Calculated properties

Pt$_2$PdCs$_2$Se$_4$ (space group No. 69) by r²SCAN+rVV10 → formation energy from the elements -0.8 eV atom⁻¹
Pb$_3$La$_5$ (space group No. 193), ISPIN = 1 by DFT (PBE) → formation energy from the elements -0.6 eV atom⁻¹; vs measured: Pb3La5 (P63/mcm): formation enthalpy = -575.7 kJ/mol (direct isoperibol calorimetry)
NbF$_4$ (space group No. 71) by r²SCAN+rVV10 → formation energy from the elements -3.2 eV atom⁻¹
D024 Pd$_3$Zr by r2SCAN meta-GGA → formation energy from the elements -0.8 eV atom⁻¹; vs measured: formation enthalpy = -337.6 kJ/mol (powder, direct synthesis calorimetry)
YAs (space group P63/mmc), no spin by DFT (PBE) → formation energy from the elements -1.4 eV atom⁻¹; vs measured: YAs (NaCl structure, Fm-3m): formation enthalpy = -77.4 kcal/mol
VPuB$_4$ (space group No. 65) by DFT (PBE) → formation energy from the elements -0.6 eV atom⁻¹
Cu$_2$La$_2$I (space group No. 194) by DFT (PBE) → formation energy from the elements -0.6 eV atom⁻¹
hexagonal terbium titanium boride (Tb₂TiB₆) (space group P6/mmm) by DFT (PBE) → formation energy from the elements -0.7 eV atom⁻¹